Simulation summary

CGe3NbSi3 (#160)
functional: r²SCAN
DOS within ~0.2 eV of EF: 0.498 states/eV per atom

InLa3N6Sc2 (#156)
functional: LDA
effective mass of electrons: 0.53 mₑ

Al2NP (#160)
functional: GGA-PBEsol
volume per atom: 14.9 Å3/atom

MoS2, ultrathin sheet, +1.5% in-plane uniaxial strain perpendicular to the shortest lattice vector
functional: GGA-PBE
remark: without LO-TO splitting
highest-frequency Γ mode without LO–TO splitting: 456 cm-1

normal spinel Ga2MgO4
functional: GGA-PBEsol
effective mass of electrons: 0.28 mₑ

GeMn3 (#194), (10-10) plane strained biaxially by +3.6%
functional: GGA-PBE
calculated band gap Eg: 0.00 eV
experimental value: unstrained GeMn3 (phase not stated): band gap 0 eV (a metal, no gap)

AlZn2Zr (#123)
functional: MACE-MPA-0 (machine-learned potential)
polycrystalline shear modulus in the Voigt-Reuss-Hill approximation: 77.92 GPa
Young's modulus E in the Hill approximation: 192.3 GPa
elastic stiffness constant C11: 205.7 GPa
elastic stiffness constant C12: 82.57 GPa
elastic stiffness constant C13: 77.85 GPa
elastic stiffness constant C33: 195.8 GPa

Na2MgVF7 (Imma)
functional: PBE+U
E_f: -3.36 eV/atom

Mg2GaAl3O8 (Cm), -1.2% uniaxial strain along [010]
functional: GGA-PBEsol
E_strain: 0.780 meV per atom
applied uniaxial stress (σ > 0 for tension): -1.923 GPa

HfMoO5 (#8), Cm-ordered, unlike-pair fraction 71%
functional: PET-MAD-S 1.6 (machine-learned potential)
volume per atom: 14.4 Å3/atom

Zr6NbN7 (R-3m), -1.5% biaxial strain in the (0001) plane, other dimensions held
functional: AM05
DOS within ~0.4 eV of EF: 0.315 states/eV per atom

Al4P3Sb (#215), -1% strain applied along the [001] axis
functional: MACE-MPA-0+D3(BJ) (machine-learned potential)
E_strain: 0.448 meV per atom
applied uniaxial stress (σ > 0 for tension): -0.639 GPa

Sb2SnTe4, ultrathin sheet, strained +2.4% along both in-plane axes
functional: GGA-PBE
E_strain: 7.089 meV per atom
avg. in-plane σ2D (tension > 0): 2.133 N/m

LuO4Ta (#14)
functional: SevenNet-0 (machine-learned potential)
volume per atom: 12.5 Å3/atom
experimental value: LuO4Ta (P2/c): volume 11.92 Å³/atom (diffraction)

NPa (#194)
functional: rev-vdW-DF2
DOS within ~0.2 eV of EF: 1.074 states/eV per atom
total energy with respect to the NaCl-type structure: 500.7 meV per atom

CoIrNi2Si4 (#6)
functional: GFN1-xTB (tight binding)
remark: doubtful: it relaxed to a cell whose proportions differ from the given one's by over 8%
bulk elastic modulus: 127 GPa

anatase (O2Ti)
functional: r²SCAN
volume per atom: 11.5 Å3/atom
experimental value: volume 11.37 Å³/atom (298 K, diffraction)

Pb3ZrTi2O9 (P4/mmm)
functional: AM05
calculated band gap Eg: 1.58 eV

Ba2Hf3O9Sr (#99), constrained to the Ba2SrTi3O9 lattice
functional: SevenNet-0 (machine-learned potential)
lowest Γ-point phonon frequency excluding acoustic modes (imaginary reported as negative): 70.69 cm-1

Ga3Al3N3As2P (P31m), -3.6% biaxial strain in the (0001) plane
functional: GGA-PBEsol
volume per atom: 15.3 Å3/atom

Li2NbO6Ta (#5)
functional: r2SCAN+rVV10
volume per atom: 11.6 Å3/atom

zinc-blende BiGa (#216)
functional: PBEsol+SOC
volume per atom: 32.2 Å3/atom

Ag5I2PS4 (#38), (001) plane strained biaxially by +2%
functional: revPBE+D3(BJ)
volume per atom: 23.1 Å3/atom

Cl3HgK (#221), at p = 0.5 GPa
functional: PET-MAD-S 1.6 (machine-learned potential)
volume per atom: 28.8 Å3/atom

FeI4Ni (#12)
functional: vdW-DF-cx
DOS within ~0.2 eV of EF: 0.880 states/eV per atom
spin polarisation in the vicinity of the Fermi level: -84.85 %
highest spin magnetic moment among all atomic sites: 3.498 μ_B

SnTi3S8 (P-4)
functional: GGA-PBEsol
lowest Γ-point phonon frequency excluding acoustic modes (imaginary reported as negative): 54.42 cm-1

RuRh2Ni (P3m1)
functional: MACE-MPA-0 (machine-learned potential)
remark: without LO-TO splitting
highest-frequency Γ mode without LO–TO splitting: 251 cm-1

PbSiP2 (R3m)
functional: PBE+D3(BJ)
volume per atom: 25.4 Å3/atom

GeW (#187)
functional: GGA-PBEsol
remark: without LO-TO splitting
highest-frequency Γ mode without LO–TO splitting: 285 cm-1

SnSi7Ge8 (Pm), +1% biaxial strain in the (100) plane
functional: GGA-PBEsol
E_strain: 1.986 meV per atom
avg. in-plane stress (+ = tension): 1.526 GPa

BaO3Ti (#221), constrained to the BaZrO3 lattice
functional: GLLB-SC
remark: doubtful
effective mass of electrons: 0.96 mₑ
experimental value: BaO3Ti (P4mm): electron mass 6.5 m_e (n-type)

Fe3HgNi4 (#47), +1.6% equibiaxial strain in (001), other strain components zero
functional: GGA-PBE
net magnetic moment μ: 1.31 μB/atom